{"formula": "InBSb2", "sg": "R3m", "xc": "r²SCAN", "electronic DOS in a window of about ±0.2 eV centered on the Fermi energy [states/eV per atom]": 0.135}
{"formula": "LaTiNO2", "sg": "Pmma", "xc": "RPBE", "computed lowest direct band-gap energy E_dir [eV]": 0.868}
{"formula": "GeSiC2", "sg": "P3m1", "xc": "MACE-MPA-0 (machine-learned potential)", "elastic stiffness coefficient c44 [GPa]": 101.4}
{"formula": "CdAgPO4", "sg": "Cmcm", "case": "-1.5% biaxial strain in the (001) plane", "xc": "r²SCAN", "computed lowest direct band-gap energy E_dir [eV]": 2.381}
{"formula": "HfSSe", "sg": "P3m1", "case": "uniaxial [0001] strain of -3%", "xc": "MACE-MPA-0+D3(BJ) (machine-learned potential)", "lowest optical phonon frequency at Γ (imaginary shown as negative) [1/cm]": 129.8}
{"formula": "Hf2SnSiO8", "sg": "I-4m2", "xc": "LDA", "computed band gap [eV]": 3.4}
{"formula": "rock-salt zinc oxide", "xc": "PBE+D3", "average electron effective mass [m_e]": 0.18, "measured": "ZnO (wurtzite, P63mc): electron mass = 0.28 m_e (isotropic)"}
{"formula": "TlGaSSe", "case": "sheet", "xc": "HSE06", "remark": "doubtful", "ionization energy [eV]": 5.7}
{"formula": "titanium monosilicide", "sg": "Cmmm", "case": "(100) biaxial strain, ε = -2.4%", "xc": "PBEsol", "electronic DOS in a window of about ±0.2 eV centered on the Fermi energy [states/eV per atom]": 0.552, "half-trace of the in-plane stress tensor (compression negative) [GPa]": -3.944}
{"formula": "MnP-type NiSi", "sg": "Pnma", "xc": "SevenNet-l3i5 (machine-learned potential)", "total energy with respect to the P213 structure [meV atom⁻¹]": -80.31}
{"formula": "Al2TeSe", "sg": "Cm", "xc": "LDA", "hole effective mass (harmonic mean over directions) [m_e]": 0.366}
{"formula": "PZT 50/50", "sg": "Pmm2", "case": "(001) biaxial strain, ε = +3%", "xc": "HSE06", "remark": "doubtful: the cells may differ in a second way, such as a distortion that only some of them made, so their differences needn't come from the stated change", "computed band gap [eV]": 3.8}
{"formula": "GeZnO2", "sg": "P4/nmm", "xc": "rev-vdW-DF2", "formation enthalpy [eV atom⁻¹]": -1.2}
{"formula": "Hf2Zr3Ti3N8", "sg": "P2/m", "case": "-4.5% biaxial strain in the (001) plane", "xc": "PBEsol", "electronic DOS in a window of about ±0.4 eV centered on the Fermi energy [states/eV per atom]": 0.315, "strain energy E_s [meV atom⁻¹]": 110.0, "half-trace of the in-plane stress tensor (compression negative) [GPa]": -40.83}
{"formula": "InGaAlAs3", "sg": "Cm", "case": "uniaxially strained by +1% along [001], zero transverse strain", "xc": "LDA", "computed lowest direct band-gap energy E_dir [eV]": 0.321}
{"formula": "SnSiO4", "sg": "Cmmm", "case": "+0.75% biaxial strain in the (010) plane", "xc": "MACE-MPA-0 (machine-learned potential)", "strain energy E_s [meV atom⁻¹]": 2.412, "half-trace of the in-plane stress tensor (compression negative) [GPa]": 4.959}
{"formula": "Cd3Zn3S5Se", "sg": "P3m1", "xc": "PET-OMat-S (machine-learned potential)", "elastic stiffness coefficient c44 [GPa]": 19.86, "Poisson's ratio (Voigt–Reuss–Hill average)": 0.325, "speed of sound (longitudinal, polycrystalline) [km/s]": 4.393, "polycrystalline shear wave velocity [km/s]": 2.238, "Debye temperature (elastic) [K]": 260.0}
{"formula": "In4S5Se", "sg": "C2", "case": "(010) biaxial strain, ε = +0.8%", "xc": "PBE", "remark": "doubtful: the gap is so narrow that the bands may be crossed or inverted", "computed band gap [eV]": 0.0}
{"formula": "ScGaN2", "sg": "P4/mmm", "case": "+0.5% biaxial strain in the (100) plane", "xc": "PBE", "volume per atom [Å3/atom]": 11}
{"formula": "GaAlNAs", "sg": "P3m1", "case": "on the lattice of GaAlNP", "xc": "PET-OMAD-S (machine-learned potential)", "remark": "without LO-TO splitting", "highest phonon wavenumber at q = 0 (without LO–TO splitting) [1/cm]": 556}
{"formula": "Ti2Nb3CrN6", "sg": "P3m1", "xc": "PBEsol", "formation enthalpy [eV atom⁻¹]": -1.4}
{"formula": "MnHg2Ga2", "sg": "Fmmm", "case": "(001) biaxial strain, ε = -1.2%", "xc": "PBEsol", "remark": "not the ground state", "longest Hg–neighbour distance in the first coordination sphere [angstrom]": 2.915, "lattice strain perpendicular to the (001) planes [%]": 0.748}
{"formula": "Hf2Ti3O10", "sg": "C2/m", "xc": "MACE-MPA-0 (machine-learned potential)", "formation enthalpy [eV atom⁻¹]": -3.2}
{"formula": "hexagonal yttrium orthoaluminate", "sg": "P63/mmc", "case": "external pressure of 4 GPa", "xc": "LDA", "volume per atom [Å3/atom]": 11, "measured": "YAlO3 (P63/mmc) at ambient pressure: volume = 12.34 Å³/atom (diffraction)"}
{"formula": "Sn2PbSi", "sg": "R3m", "case": "uniaxial [0001] strain of +1%", "xc": "PBEsol", "volume per atom [Å3/atom]": 32}
{"formula": "WMoS4", "case": "2D form, -1.5% in-plane biaxial strain", "xc": "GFN1-xTB (tight binding)", "computed lowest direct band-gap energy E_dir [eV]": 1.980}
{"formula": "Ge2SbGaTe5", "sg": "P3m1", "case": "(0001) biaxial strain, ε = -2.4%", "xc": "rev-vdW-DF2", "lattice parameter along the a axis [angstrom]": 4.094, "c [angstrom]": 17.19, "mass density [g/cm^3]": 6.487, "average nearest-neighbor distance ⟨d_NN⟩ [angstrom]": 2.901, "shortest Ga–neighbor distance in the first coordination shell [angstrom]": 2.750, "longest Ga–neighbour distance in the first coordination sphere [angstrom]": 3.079}
{"formula": "rubidium cadmium fluoride", "sg": "Pm-3m", "case": "(110) biaxial strain, ε = -0.75%", "xc": "PBE", "remark": "without LO-TO splitting", "highest phonon wavenumber at q = 0 (without LO–TO splitting) [1/cm]": 402}
{"formula": "TlSbSn2O6", "sg": "Amm2", "xc": "MACE-MPA-0 (machine-learned potential)", "lowest optical phonon frequency at Γ (imaginary shown as negative) [1/cm]": 52.85}
{"formula": "AgCuO", "sg": "Cmme", "case": "+3.6% uniaxial strain along [001]", "xc": "PBE+D3", "lowest optical phonon frequency at Γ (imaginary shown as negative) [1/cm]": 61.17}
{"formula": "Cd3STe2", "sg": "P-3m1", "xc": "MACE-MPA-0 (machine-learned potential)", "volume per atom [Å3/atom]": 26}
{"formula": "ZrNb2CN2", "sg": "P3m1", "xc": "PET-OMAD-S (machine-learned potential)", "elastic stiffness coefficient c44 [GPa]": 171.3, "Poisson's ratio (Voigt–Reuss–Hill average)": 0.288, "speed of sound (longitudinal, polycrystalline) [km/s]": 7.476, "polycrystalline shear wave velocity [km/s]": 4.076, "Debye temperature (elastic) [K]": 606.0}